Calculated properties

orthorhombic barium hydride by B3LYP → formation energy from the elements -0.6 eV/atom [lab value: formation enthalpy = -42.7 kcal/mol, or -0.617 eV/atom (298 K)]
eta-Sn4Au (No. 68) by r2SCAN+rVV10 → formation energy from the elements 0.0 eV/atom [lab value: Sn4Au (η, Aea2): formation enthalpy = -38.7 kJ/mol (273 K)]
AlNb4C3 MAX phase by r2SCAN+rVV10 → formation energy from the elements -0.7 eV/atom
orthorhombic barium manganese fluoride (No. 36) by r2SCAN0 → formation energy from the elements -3.7 eV/atom
monoclinic Bi3O4Cl (No. 15) by r2SCAN+D3 → formation energy from the elements -1.4 eV/atom
monoclinic Na6Si3OS8 (No. 14) by revPBE → formation energy from the elements -1.2 eV/atom
monoclinic rubidium carbonate (No. 14) by B3LYP → formation energy from the elements -1.9 eV/atom [lab value: formation enthalpy = -269.6 kcal/mol (298 K)]
CsCl-type AuTm by revTPSS → formation energy from the elements -0.8 eV/atom
jamesonite (FePb4Sb6S14) by DFT (PBE) → formation energy from the elements -0.3 eV/atom
defect chalcopyrite zinc gallium selenide by BLYP → formation energy from the elements -0.7 eV/atom
tetragonal thulium nickel borocarbide (No. 139) by vdW-DF3-opt2 → formation energy from the elements -0.6 eV/atom
cubic InLi (No. 227) by PBE+D3 → formation energy from the elements -0.3 eV/atom
L12 SnPd3 (No. 221) by r2SCAN meta-GGA → formation energy from the elements -0.5 eV/atom
Heusler SnCuRh2 (No. 225) by OFR2 → formation energy from the elements -0.3 eV/atom
antifluorite sodium telluride by r2SCAN+D3 → formation energy from the elements -1.1 eV/atom [lab value: formation enthalpy = -349.4 kJ/mol (298 K)]
pyrope (Al2Mg3Si3O12) by r2SCAN+rVV10 → formation energy from the elements -3.2 eV/atom [lab value: formation enthalpy = -6286.5 kJ/mol (pyrope, 298 K, assessed for consistency with phase equilibria)]
orthorhombic SmCsGeSe4 (No. 19) by revPBE+D3 → formation energy from the elements -1.2 eV/atom
BaSrTi2O6 (Fm-3m) by optB86b-vdW → formation energy from the elements -3.4 eV/atom
pyrite iron disulfide (No. 205) by OFR2 → formation energy from the elements -0.6 eV/atom [lab value: formation enthalpy = -178.2 kJ/mol (pyrite, 298 K)]
α-Sn2Pd by revPBE+D3 → formation energy from the elements -0.4 eV/atom [lab value: formation enthalpy = -150 kJ/mol, or -0.518 eV per atom (at 300 K, by direct drop calorimetry)]
A15 V3Ir (Pm-3n) by r2SCAN+D4 → formation energy from the elements -0.6 eV/atom
orthorhombic NaGe3P3 (No. 26) by revPBE → formation energy from the elements -0.2 eV/atom
tetragonal Ru2Ge3 (No. 116) by r2SCANh → formation energy from the elements -0.4 eV/atom
cubic Ta2Sn2O7 (No. 227) by RPBE → formation energy from the elements -2.0 eV/atom
monoclinic SrLiBO3 (No. 14) by PBE+D3 → formation energy from the elements -2.7 eV/atom
cubic nickel orthosilicate (No. 227) by r2SCAN+D3 → formation energy from the elements -2.0 eV/atom [lab value: formation enthalpy = -1390 kJ/mol (powder, 298.15 K)]
orthorhombic molybdenum borocarbide (No. 63) by BEEF-vdW → formation energy from the elements -0.3 eV/atom
Heusler SnNbNi2 by r2SCAN+rVV10, corrected for spin-orbit coupling → formation energy from the elements -0.2 eV/atom
AgAsSe2 (R-3m) by HSE06 hybrid DFT → formation energy from the elements -0.1 eV/atom [lab value: AgAsSe2 (phase not stated): formation enthalpy = -54.4 kJ/mol, or -0.141 eV/atom (298 K, EMF)]
orthorhombic ZnGd2BaO5 (No. 62) by revPBE+D3 → formation energy from the elements -2.8 eV/atom
CdI2-type manganese(II) iodide by r2SCAN+D4 → formation energy from the elements -0.8 eV/atom [lab value: formation enthalpy = -242.8 kJ/mol (298 K)]
orthorhombic Mg10Si3O18H4 (No. 34) by r2SCAN+D4 → formation energy from the elements -2.8 eV/atom [lab value: Mg10Si3O18H4 (superhydrous B, Pnnm): formation enthalpy = -9328 kJ/mol (298 K, drop-solution calorimetry)]